DFT results

DSH gives InAlS3 (#161) (-4.5% axial strain in the [0001] direction) a computed electronic band gap of 2.89 eV.
DFT-PBEsol predicts that NbMn4Cd (#216) has an E_f of 0.04 eV atom⁻¹.
MACE-MPA-0 (machine-learned potential) gives Na3Tl2InO6 (#12) an E_f of -1.40 eV atom⁻¹.
DFT-PBEsol predicts that Sn4Ge3PbSi2 (#160) has an E_f of 0.17 eV atom⁻¹.
DFT-PBEsol gives ordered NaIn0.5Ga0.5H2 (#38) an E_f of -0.09 eV atom⁻¹.
PET-OMat-S (machine-learned potential) predicts that MgIr2Sn2 (#164) (biaxially strained by -0.75% in the (11-20) plane) has a frequency of the lowest Γ-point optical mode (negative values denote imaginary frequencies) of 72.58 cm^-1.
DFT-HSE06 gives ordered Mg0.5Zn0.5S0.5Se0.5 (#115) (biaxially strained by +2% in the (001) plane) a computed electronic band gap of 3.15 eV.
HSE06+BSE gives FrLi3S2 (#164) (biaxially strained by -2% in the (10-10) plane) an exciton binding energy (lowest direct state) of 0.911 eV and a refractive index n at 589 nm with electron-hole interaction of 2.115.
DFT-PBEsol gives Nb2CSb MAX phase (#194) (remark: without LO-TO splitting) a top zone-centre optical mode of 617 cm^-1.
optB86b-vdW predicts that Mn2FeAl3 (#123) (sheared by +2.25% between the [001] and [110] axes) has a magnetic moment per atom of 0.69 μB per atom.
DFT (LDA) predicts that Ti2V2W3 (#166) has an average volume per atom of 14.6 A^3/atom.
DFT-r2SCAN gives TiPt4Al3 (I4/mmm) (on the lattice of TiRu4Al3) a density of states within about 0.2 eV of the Fermi energy of 0.396 states/eV per atom.
LC-ωPBE gives AlB2P2As (Imm2) a computed smallest direct gap of 6.110 eV.
rMS-RPBEl gives half-Heusler MnCoTe (under uniaxial strain of +3% in the [111] direction, other dimensions fixed) a density of states within about 0.2 eV of the Fermi energy of 0.456 states/eV per atom, an average vF of 4.313 10⁵ m/s, a spin polarisation of the electronic states near the Fermi level of 97.82 %, a largest atomic spin magnetic moment of 3.792 μ_B, a strain energy per atom of 7.139 meV per atom and a uniaxial stress (tension positive) of 4.865 GPa.
DFT-HSE06 gives ScV2B6 (#191) a computed electronic band gap of 0.00 eV.
DFT-PBEsol gives ordered ZnSn0.5Si0.5As2 (#121) (biaxially strained by -1.6% in the (001) plane) a strain energy per atom of 3.835 meV per atom and a mean biaxial stress (tension positive) of -1.710 GPa.
rev-vdW-DF2 gives IrTeBr (#156) a bulk modulus B0 of 35 GPa.
AM05 gives NbTiN (#129) a density of states within about 0.2 eV of the Fermi energy of 0.384 states/eV per atom.
r2SCAN+rVV10 gives In3B2As5 (#119) an E_f of 0.04 eV atom⁻¹.
DFT-HSE06 predicts that Au5AgAl (P4/mmm) (remark: doubtful) has a density of states within about 0.2 eV of the Fermi energy of 0.258 states/eV per atom.
DFT-r2SCAN gives Cu3CdZn2S6 (#156) a frequency of the lowest Γ-point optical mode (negative values denote imaginary frequencies) of 30.52 cm^-1.
SevenNet-l3i5 (machine-learned potential) gives HfMo2C3 (#164) an E_f of -0.31 eV atom⁻¹.
DFT (LDA) gives Ni3PdZn4As4 (P-43m) an E_f of -0.28 eV atom⁻¹.
DFT-HSE06 predicts that HfSiO4 (I-4m2) (remark: doubtful: two programs disagree under PBEsol) has an E_f of -3.24 eV atom⁻¹. Experimentally, HfSiO4 (I41/amd) has a formation enthalpy of -2050 kJ/mol (powder, 298 K, drop solution calorimetry).